Simulation summary

| Compound | Space group | System | observed | Theory | Remark | Result |
|---|---|---|---|---|---|---|
| SrSiF₆ (strontium hexafluorosilicate) | Fm-3m | on the lattice of SrTiF6 | - | B3LYP | - | computed VBM–CBM gap 8.86 eV |
| W3MoSi8 | P4/mmm | - | - | PBEsol+DMFT | - | maximum PM-phase persistent d-shell moment 0.007 μB; maximum instantaneous local moment of a d shell 1.660 μB; effective mass enhancement 1.016 |
| Mg₃Hg₄S₅Se₂ | R3m | - | - | HSEsol | - | electron band mass 0.12 m₀ |
| BaPb2Te3 | P-3m1 | - | - | PBEsol | without LO-TO splitting | maximum zone-center phonon frequency (no LO-TO splitting) 120 cm-1 |
| Ni₅Ag | P4/mmm | on the lattice of Pd5Ag | - | r²SCAN | doubtful: a control may not isolate what it is meant to, or may not be quite as described | mean nearest-neighbor separation 2.526 Å; average distance from the Ni site to its 12 nearest neighbors 2.709 Å |
| Sb₃GaS₄Te₂ | Cm | - | - | LDA | doubtful: it includes the strain energy of another functional's geometry | ΔEf -0.27 eV per atom |
| RuPtGa₂ | P4/mmm | - | - | r²SCAN | - | computed VBM–CBM gap 0.00 eV |
| CdTl4P4S | R3m | on the lattice of CdIn4P4S | - | PBEsol | - | lowest Γ-point phonon frequency excluding acoustic modes (imaginary reported as negative) 23.21 cm-1 |
| Bi₂O₂Se (bismuth oxyselenide) | I4/mmm | +1.5% uniaxial strain along [001] | unstrained Bi2O2Se (I4/mmm): volume = 18.49 Å³/atom (diffraction) | PBEsol | - | average volume per atom 18.4 Å^3/atom |
| Zr₃WN₄ | Pmm2 | - | - | PBEsol | - | bulk modulus B 293 GPa |
| ordered Ti₂Se₀.₅S₀.₅ | P-6m2 | - | - | PET-MAD-S 1.6 (machine-learned potential) | - | elastic stiffness constant C44 82.90 GPa; isotropic Poisson ratio (VRH) 0.254; longitudinal wave speed cL in a polycrystal 6.588 km s⁻¹; aggregate shear-wave velocity VS 3.781 km s⁻¹; Debye temperature (elastic) 488.9 K |
| Ti₅VC₃N₃ | P3m1 | - | - | r²SCAN+SOC | - | density of states within about 0.4 eV of the Fermi energy 0.355 states/eV per atom |
| GaAl₂B₂N₅ | Cm | +5.4% shear strain between [001] and [010] | - | PBEsol | - | lowest Γ-point phonon frequency excluding acoustic modes (imaginary reported as negative) 171.7 cm-1 |
| CoSnO₂ | P6₃/mmc | - | - | HISS | - | lowest Γ-point phonon frequency excluding acoustic modes (imaginary reported as negative) 44.21 cm-1 |
| Nb₁₀FeRe | I4/mmm | - | - | PBEsol | - | bulk modulus B 196 GPa |
| La4Sc | R-3m | at 2 GPa | - | PBEsol | - | density of states within about 0.2 eV of the Fermi energy 1.646 states/eV per atom |
| ZrFeIrIn | F-43m | - | - | HSE06 | - | bulk modulus B 192 GPa |
| PbMg4Se5 | Imm2 | - | - | r²SCAN | doubtful | hole effective mass (harmonic mean over directions) 2.253 m₀ |
| Li₂TlAsI₆ | R-3 | +2% uniaxial strain along [0001] | - | DD-r²SCANH | - | computed VBM–CBM gap 3.08 eV |
| ordered InI₀.₅Cl₀.₅ | C2/m | - | - | PBEsol | - | aggregate shear-wave velocity VS 1.237 km s⁻¹; Debye temperature (elastic) 123.4 K |
| MgZn₂In₂Se₆ | P1 | +2% biaxial strain in the (100) plane, other dimensions held | - | PBEsol | - | lowest Γ-point phonon frequency excluding acoustic modes (imaginary reported as negative) 44.98 cm-1 |
| CuF₃ (copper(III) fluoride) | P6₃22 | -3% biaxial strain in the (10-10) plane | - | sX-LDA | - | computed smallest direct gap 0.463 eV |
| PtSi₂ | Pnnm | - | - | RPA@r²SCAN | - | ΔEf -0.37 eV per atom |
| TiPtCu2 | P4/mmm | on the lattice of HfPtCu2 | - | PBEsol | - | density of states within about 0.2 eV of the Fermi energy 1.268 states/eV per atom; mean Fermi speed 2.428 10⁵ m/s; electron spin polarization in an energy window around EF 12.39 %; maximum spin magnetic moment on a single atom 0.488 μB |
| Ta₅Fe | P4/mmm | +1.2% biaxial strain in the (100) plane | - | r²SCAN | - | total magnetic moment per atom 0.10 μB per atom |
| 1T-zirconium disulfide | P-3m1 | - | - | HSE06+D3(BJ) | - | computed smallest direct gap 2.396 eV |
| La₂SeSO₆Cl₂ | Pm | - | - | MACE-MPA-0+D3(BJ) (machine-learned potential) | - | ΔEf -2.34 eV per atom |
| NbPtCu | P-6m2 | - | - | r²SCAN | - | intrinsic resistivity at 300 K 24.6 μΩ·cm |
| Mg₂AgAl | P6₃/mmc | - | - | EAM (force field) | without LO-TO splitting | maximum zone-center phonon frequency (no LO-TO splitting) 291 cm-1 |
| Re₃S₃Se₂Te | Cm | - | - | r²SCAN+D3(BJ) | - | computed VBM–CBM gap 0.00 eV |
| TiMo₃ | P4/mmm | - | - | PET-OMAD-S (machine-learned potential) | without LO-TO splitting | maximum zone-center phonon frequency (no LO-TO splitting) 300 cm-1 |
| rhombohedral aluminum fluoride | - | - | volume = 10.92 Å³/atom (diffraction) | r²SCAN | - | average volume per atom 10.7 Å^3/atom |